| Compound | Space group | measured | Functional | Compression modulus [GPa] |
|---|---|---|---|---|
| Ti2Ge | P63/mmc | - | r2SCAN | 137 |
| Y15TiO16(O2)8 | Cm | - | r2SCAN | 155 |
| Ca2Sb2O7 | Imma | bulk modulus 154.6 GPa (295 K, high-pressure X-ray diffraction to 9.23 GPa) | r2SCAN | 156 |
| Ni2PdTe4 | Fd-3m | - | PBEsol | 91 |
| CdZnTe2 | I-42d | - | r2SCAN | 45 |
| rhombohedral Co4GaGe3 | R3 | - | r2SCAN | 172 |
| monoclinic silver(II) oxide | - | - | r2SCAN | 76 |
| tetragonal Ni2Pt3 | I4/mmm | - | r2SCAN | 240 |
| cubic ErGaF6 | Fm-3m | - | r2SCAN+rVV10 | 106 |
| hexagonal LaCuIn | P-62m | - | r2SCAN | 67 |
| tetragonal Sc4AsS3 | I4/mmm | - | r2SCAN+rVV10 | 104 |
| monoclinic VFe3Si2 | C2/m | - | r2SCAN | 231 |
| monoclinic MgSc5N6 | C2/m | - | r2SCAN | 198 |
| orthorhombic dicalcium cuprate | Immm | - | r2SCAN | 125 |
| monoclinic Na2MgGeO4 | Pc | - | r2SCAN | 75 |
| rhombohedral tin telluride | R3m | SnTe (cubic, Fm-3m): bulk modulus 43.5 GPa (300 K) | r2SCAN | 31 |